Within LDA, Ge3Bi10Se2Te21 (space group Cm, monoclinic) (intermediate pair) is found to have a theoretical largest gap near EF of 0.462 eV and a theoretical highest occupied to lowest unoccupied eigenvalue gap of 0.462 eV. Within PBEsol, a neutral Mg vacancy defect (Vac(Mg)) (site 2 of 2) in Zn3Mg2SSe4 (space group R3m, rhombohedral) (40 atoms/cell) is found to have a theoretical largest gap near EF of 1.466 eV and a theoretical highest occupied to lowest unoccupied eigenvalue gap of 0.000 eV. Within HSE06, a neutral Se vacancy defect (Vac(Se)) (site 3 of 3) in a sheet of TiHf3S5Se3 (36 atoms/cell) (remark: doubtful: a hybrid seldom loses a moment, so this one has probably kept a false state from its start) is found to have a theoretical largest gap near EF of 1.161 eV, a net magnetic moment of the simulation cell (spin only) of 0.000 μ_B and a highest spin moment of any atom of 0.001 μ_B. Sn2OF5 (space group C2/m, monoclinic) was studied in TASK, where its theoretical largest gap near EF equals 3.743 eV and its theoretical highest occupied to lowest unoccupied eigenvalue gap equals 3.743 eV. Within B3LYP, an Ir dopant on a Si site (Ir(Si)) (site 1 of 2) in silicon(IV) oxide (space group Ibam, orthorhombic) (sublattice concentration 1/12) is found to have a theoretical largest gap near EF of 2.689 eV, a theoretical highest occupied to lowest unoccupied eigenvalue gap of 2.689 eV, a net magnetic moment of the simulation cell (spin only) of 1 μ_B and a highest spin moment of any atom of 0.630 μ_B. Experimentally, undoped SiO2 (quartz, P3121) has a band gap of 9.0 eV (approximate). Zn2Cu2Ca3P4 (space group P-3m1, trigonal) was studied in HISS, where its theoretical largest gap near EF equals 1.022 eV and its theoretical highest occupied to lowest unoccupied eigenvalue gap equals 1.022 eV. tin(II) tetraborate (space group Pmn2_1, orthorhombic) was studied in r²SCAN, where its theoretical largest gap near EF equals 4.032 eV and its theoretical highest occupied to lowest unoccupied eigenvalue gap equals 4.032 eV. InMn2CuSe4 (space group I-42m, tetragonal) was studied in PBE0, where its theoretical largest gap near EF equals 2.638 eV, its theoretical highest occupied to lowest unoccupied eigenvalue gap equals 2.638 eV and its highest spin moment of any atom equals 4.388 μ_B. scandium sesquiselenide (space group P-31c, trigonal) was studied in HISS, where its theoretical largest gap near EF equals 2.220 eV and its theoretical highest occupied to lowest unoccupied eigenvalue gap equals 2.220 eV. As measured, Sc2Se3 (Fddd) has a band gap of 2.13 eV. A neutral Zn vacancy in a sheet of SnZnSeTe (36-atom cell) was studied in PBEsol, where its theoretical largest gap near EF equals 0.947 eV and its theoretical highest occupied to lowest unoccupied eigenvalue gap equals 0.000 eV. Within SCAN0, a neutral Te vacancy defect (Vac(Te)) (site 2 of 5) in Zn4Cd2SeTe5 (space group P3m1, trigonal) (36 atoms/cell) is found to have a theoretical largest gap near EF of 2.050 eV and a theoretical highest occupied to lowest unoccupied eigenvalue gap of 2.050 eV. A Pb dopant on a Cu site (Pb(Cu)) in chalcopyrite CuBS2 (Pb doping level: 25%) was studied in HSE06, where its theoretical largest gap near EF equals 1.058 eV and its theoretical highest occupied to lowest unoccupied eigenvalue gap equals 0.000 eV. In experiments on undoped CuBS2 (I-42d), the band gap is 3.61 eV (powder, UV-Vis diffuse reflectance). A neutral Nb vacancy in LiSc2NbO6 (space group R3) (40-atom cell) was studied in HSE06, where its theoretical largest gap near EF equals 2.426 eV, its theoretical highest occupied to lowest unoccupied eigenvalue gap equals 1.579 eV, its net magnetic moment of the simulation cell (spin only) equals 5 μ_B and its highest spin moment of any atom equals 0.824 μ_B. A neutral I vacancy defect (Vac(I)) (site 2 of 2) in LaBrI2 (space group P2_1/m, monoclinic) (32 atoms/cell) was studied in HSE06, where its theoretical largest gap near EF equals 2.679 eV, its theoretical highest occupied to lowest unoccupied eigenvalue gap equals 0.682 eV, its net magnetic moment of the simulation cell (spin only) equals 1 μ_B and its highest spin moment of any atom equals 0.187 μ_B. ScAgZrSe4 (space group Imma) was studied in HSE12, where its theoretical largest gap near EF equals 1.317 eV and its theoretical highest occupied to lowest unoccupied eigenvalue gap equals 1.317 eV. Within HSE06, CuPdMgO4 (space group Imma, orthorhombic) is found to have a theoretical largest gap near EF of 1.792 eV, a theoretical highest occupied to lowest unoccupied eigenvalue gap of 1.792 eV and a highest spin moment of any atom of 0.725 μ_B. Al7P4As3 (space group Cm, monoclinic) was studied in HSE06, where its theoretical largest gap near EF equals 2.128 eV and its theoretical highest occupied to lowest unoccupied eigenvalue gap equals 2.128 eV. Within HISS, scandium orthoaluminate perovskite (space group Pnma, orthorhombic) is found to have a theoretical largest gap near EF of 7.580 eV and a theoretical highest occupied to lowest unoccupied eigenvalue gap of 7.580 eV. An In dopant on a Sn site (In(Sn)) in SnLa2SrO6 (space group P2_1/c, monoclinic) (sublattice concentration 1/4) was studied in MS1, where its theoretical largest gap near EF equals 2.386 eV and its theoretical highest occupied to lowest unoccupied eigenvalue gap equals 0.000 eV. A neutral N vacancy defect (Vac(N)) (site 3 of 3) in In6N5As (space group Cm, monoclinic) (36 atoms/cell) was studied in HSE06, where its theoretical largest gap near EF equals 0.813 eV and its theoretical highest occupied to lowest unoccupied eigenvalue gap equals 0.000 eV. Within LDA, AuCuRb2Cl6 (space group I4/mmm, tetragonal) is found to have a theoretical largest gap near EF of 1.558 eV. Within DSH, CdK4Br6 (space group R-3c, rhombohedral) is found to have a theoretical largest gap near EF of 6.353 eV and a theoretical highest occupied to lowest unoccupied eigenvalue gap of 6.353 eV. A Se dopant on a Ge site (Se(Ge)) in chalcopyrite magnesium germanium diphosphide (Se doping level: 12.5%) was studied in PBEsol, where its theoretical largest gap near EF equals 0.399 eV and its theoretical highest occupied to lowest unoccupied eigenvalue gap equals 0.399 eV. Experimentally, undoped MgGeP2 (sphalerite, F-43m) has a band gap of 2.0 eV. Within HSE06, an In dopant on a Lu site (In(Lu)) in M'-lutetium orthotantalate (space group P2/c, monoclinic) (sublattice concentration 1/4) is found to have a theoretical largest gap near EF of 5.535 eV and a theoretical highest occupied to lowest unoccupied eigenvalue gap of 5.535 eV. A P dopant on a N site (P(N)) (next to 4 In and 2 Sc) in In3Sc4YN8 (space group P2/m, monoclinic) (sublattice concentration 1/16) was studied in HISS, where its theoretical largest gap near EF equals 2.067 eV and its theoretical highest occupied to lowest unoccupied eigenvalue gap equals 2.067 eV. Within HSE06, a neutral S vacancy defect (Vac(S)) (next to 2 Ca and 4 Pb) in Pb4CaS5 (space group I4/m, tetragonal) (40 atoms/cell) is found to have a theoretical largest gap near EF of 0.847 eV and a theoretical highest occupied to lowest unoccupied eigenvalue gap of 0.847 eV. Within HSE06, a Li dopant on a Bi site (Li(Bi)) in TaBiBa2O6 (space group C2/m, monoclinic) (sublattice concentration 1/4) is found to have a theoretical largest gap near EF of 1.705 eV and a theoretical highest occupied to lowest unoccupied eigenvalue gap of 1.307 eV. Experimentally, TaBiBa2O6 (R-3) has a band gap of 3.2 eV (film, 40 nm, optical absorption). A Bi dopant on a Sb site (Bi(Sb)) in Zn2ScSbO6 (space group R3, rhombohedral) (sublattice concentration 1/4) was studied in M06, where its theoretical largest gap near EF equals 4.415 eV and its theoretical highest occupied to lowest unoccupied eigenvalue gap equals 4.415 eV. A neutral As-on-Ga antisite (As(Ga)) (site 4 of 6) in Ga6NPAs4 (space group Cm, monoclinic) (36 atoms/cell) was studied in PBEsol, where its theoretical largest gap near EF equals 0.468 eV and its theoretical highest occupied to lowest unoccupied eigenvalue gap equals 0.468 eV. Within HSE06, a neutral As-on-Al antisite (As(Al)) (site 4 of 4) in Al8PAs7 (space group R3, rhombohedral) (64 atoms/cell) is found to have a theoretical largest gap near EF of 1.085 eV and a theoretical highest occupied to lowest unoccupied eigenvalue gap of 1.085 eV. Within LDA, HgTl2SiSe4 (space group I-42m, tetragonal) is found to have a theoretical largest gap near EF of 0.728 eV and a theoretical highest occupied to lowest unoccupied eigenvalue gap of 0.728 eV. Si7CGe6 (space group R3, rhombohedral) was studied in HSE06, where its theoretical largest gap near EF equals 1.185 eV and its theoretical highest occupied to lowest unoccupied eigenvalue gap equals 1.185 eV.